First-principles data

Compound & Space group & System & measured & Theory & Remark & Highest phonon wavenumber at q = 0 (without LO–TO splitting) [1/cm] \\
\hline
BSi$_{2}$As & I$\bar{4}$2d & -0.5% biaxial strain parallel to (100) & - & SOGGA & without LO-TO splitting & 760 \\
NbTa$_{2}$AsP$_{2}$ & Amm2 & -1% axial strain in the [001] direction & - & MACE-MPA-0 (machine-learned potential) & without LO-TO splitting & 296 \\
IrTi$_{3}$Zr$_{2}$ & R$\bar{3}$m & - & - & DFT (PBEsol) & without LO-TO splitting & 346 \\
anatase titania & - & sheared by +3% between the [100] and [001] axes & unstrained TiO2 (anatase, I41/amd): highest zone-centre phonon = 639 cm⁻¹ (powder, Raman) & DFT (PBEsol) & without LO-TO splitting & 620 \\
hafnium tungstate & P$\bar{3}$m1 & -0.8% biaxial strain parallel to (0001) & - & r2SCAN+D3(BJ) & without LO-TO splitting & 1067 \\
calcium hexafluoroplumbate & Fm$\bar{3}$m & under 6 GPa pressure & - & DFT (PBEsol) & without LO-TO splitting & 638 \\
B$_{2}$AsN & P$\bar{4}$m2 & +1% biaxial strain parallel to (001) & - & hybrid DFT (HSE06) & without LO-TO splitting & 878 \\
Ag$_{3}$Cl$_{2}$At & Imm2 & - & - & DFT (PBEsol) & doubtful: it relaxed to a cell whose proportions differ from the given one's by over 8%; without LO-TO splitting & 194 \\
RhHfP & F$\bar{4}$3m & - & - & SevenNet-l3i5+D3(BJ) (machine-learned potential) & without LO-TO splitting & 248 \\
Ca2AgAuO4 & C2/m & - & - & DFT (r2SCAN) & without LO-TO splitting & 522 \\
Al$_{2}$In$_{2}$P$_{3}$Sb & Pmm2 & - & - & DFT (PBEsol) & without LO-TO splitting & 397 \\
PbMn$_{3}$ & Cmcm & - & - & DFT (PBEsol) & without LO-TO splitting & 255 \\
Au$_{5}$Sc & P$\bar{6}$2m & - & - & DFT (PBEsol) & without LO-TO splitting & 206 \\
Au$_{2}$Pt$_{4}$CdMg$_{5}$ & I4/mmm & under 10 GPa pressure & - & MACE-MPA-0 (machine-learned potential) & without LO-TO splitting & 334 \\
AlNaNH & P6$_{3}$mc & - & - & CAM-B3LYP & without LO-TO splitting & 1685 \\
Al$_{6}$ZrY$_{2}$ & P6/mmm & - & - & PET-OMat-S (machine-learned potential) & without LO-TO splitting & 405 \\